Calculated properties

CaCo2Sb2 (#139) / PBEsol / magnetic moment 0.26 Bohr magnetons per atom
InRh5Ta4 (110) (#123), slab thickness = 6.1 Å / HSE06 / work function Φ 4.45 eV
Al4AuPt3Y2 (#115), neutral gold self-interstitial (Au_i), 30 atoms per supercell / r2SCAN+rVV10 / near-Fermi-level density of states (DOS, window half-width ≈ 0.4 eV) 0.465 states/eV per atom
Ge4NP7 (#146) / WC / near-Fermi-level density of states (DOS, window half-width ≈ 0.4 eV) 0.274 states/eV per atom
Cr2F8MnZn (#12) / r2SCAN (remark: not the ground state) / average electron effective mass 0.69 m0
La2AsBi (R-3m), (10-10) surface, 7.7 Å film / HSE06 / near-Fermi-level density of states (DOS, window half-width ≈ 0.2 eV) 0.184 states/eV per atom
K2S4SrZn2 (010) (#12), slab thickness = 8.0 Å / PBEsol / calculated electronic band gap 1.46 eV
Al2CaMgPt2 (10-10) (#164), slab thickness = 3.8 Å / PBEsol (remark: doubtful) / work function Φ 4.38 eV
In6LaY2 (10-10) (#191), slab thickness = 22.1 Å / HSE06 (remark: doubtful) / near-Fermi-level density of states (DOS, window half-width ≈ 0.2 eV) 0.382 states/eV per atom
Cu2LaLuO2Se2 (#99), antimony substituting for selenium (SbSe) (site 2 of 2), substituted fraction x = 1/8 / SOGGA11 / calculated largest eigenvalue gap in the neighborhood of the Fermi level 0.842 eV / calculated E_LUMO − E_HOMO 0.000 eV
Cu7Pt5 (010) (#12), slab thickness = 4.0 Å / PBEsol / surface energy per unit area 1.98 J m-2
CsIO6Sr2 (#146) / HSEsol / calculated electronic band gap 4.15 eV
GaInTe3 (001) (#14), slab thickness = 22.1 Å / PBEsol / surface energy per unit area 0.32 J m-2
InLaY2 (100) (#119), slab thickness = 9.5 Å / rMS-RPBEl / near-Fermi-level density of states (DOS, window half-width ≈ 0.2 eV) 1.407 states/eV per atom
wolframite-type scandium orthoniobate (#13) / HSE06 / calculated largest eigenvalue gap in the neighborhood of the Fermi level 5.129 eV / calculated E_LUMO − E_HOMO 5.129 eV [experimental value: band gap 4.8 eV (monoclinic wolframite-type, powder, UV-vis diffuse reflectance)]
Ag4PdSn, (100)-oriented film, thickness t ≈ 9 Å (ordered-cell indices) / r2SCAN (remark: doubtful) / near-Fermi-level density of states (DOS, window half-width ≈ 0.2 eV) 0.216 states/eV per atom
Ag3Co3Cu (#160), gold substituting for silver (AuAg) (site 2 of 3), with 8.33% gold / r2SCAN / near-Fermi-level density of states (DOS, window half-width ≈ 0.4 eV) 0.602 states/eV per atom / spin polarization near EF -56.69 % / total magnetic moment per cell 22.48 Bohr magnetons / maximum spin magnetic moment on a single atom 2.004 Bohr magnetons
AuLa2Pt4Sn3 (#115) / r2SCAN / near-Fermi-level density of states (DOS, window half-width ≈ 0.4 eV) 0.560 states/eV per atom
nickel orthogermanate (#141), indium substituting for germanium (InGe), substituted fraction x = 1/4 / r2SCANh / calculated largest eigenvalue gap in the neighborhood of the Fermi level 1.987 eV / calculated E_LUMO − E_HOMO 0.000 eV / total magnetic moment per cell 15 Bohr magnetons / maximum spin magnetic moment on a single atom 1.692 Bohr magnetons
Cu2Sb-type manganese aluminum germanide (#129), silicon substituting for manganese (SiMn), with 25% silicon / HISS / near-Fermi-level density of states (DOS, window half-width ≈ 0.4 eV) 0.235 states/eV per atom / spin polarization near EF 5.81 % / total magnetic moment per cell 8.549 Bohr magnetons / maximum spin magnetic moment on a single atom 3.548 Bohr magnetons
Ba2ZnPAs (P21/m) / PBEsol / average electron effective mass 0.30 m0
Cl6CsInK2 (#146), strontium substituting for potassium (SrK) (site 2 of 2), substituted fraction x = 1/6 / mTASK / total magnetic moment per cell 1 Bohr magnetons / maximum spin magnetic moment on a single atom 0.450 Bohr magnetons
As2Ba2Zn (#15), gold substituting for zinc (AuZn), substituted fraction x = 1/6 / HSE06 / calculated E_LUMO − E_HOMO 0.000 eV
C5Ta4Ti (#166), hafnium substituting for tantalum (HfTa) (site 2 of 2), substituted fraction x = 1/16 / r2SCAN+SOC / near-Fermi-level density of states (DOS, window half-width ≈ 0.4 eV) 0.294 states/eV per atom
Ag3RbSe2 (110) (#12), slab thickness = 8.3 Å / MACE-MPA-0 (machine-learned potential) / surface energy per unit area 0.26 J m-2
MgPd4Si3Sr2 (#115), neutral silicon antisite on the palladium site (SiPd) (site 1 of 3), 40-atom cell, chemical potentials of the pure elements / PBEsol / defect formation energy 0.76 eV
Al2Ba12Zn (#87) / HSE12s / V/N 53.2 Å³/atom
Au3La3Zn8 (#2), neutral gold self-interstitial (Au_i), 28-atom cell, chemical potentials of the pure elements / PBEsol / defect formation energy 0.82 eV
In3P2As (C2) / HSEsol / calculated min. direct gap 0.907 eV
FO7Ta3 (#65) / PBEsol / formation energy from the elements -2.95 eV atom⁻¹
Al2BaSn2 (#129) / r2SCAN+SOC / calculated electronic band gap 0.00 eV
ZrIrCoZn (F-43m) / r2SCAN / near-Fermi-level density of states (DOS, window half-width ≈ 0.2 eV) 0.233 states/eV per atom / Fermi velocity averaged over the Fermi surface 3.319 10⁵ m/s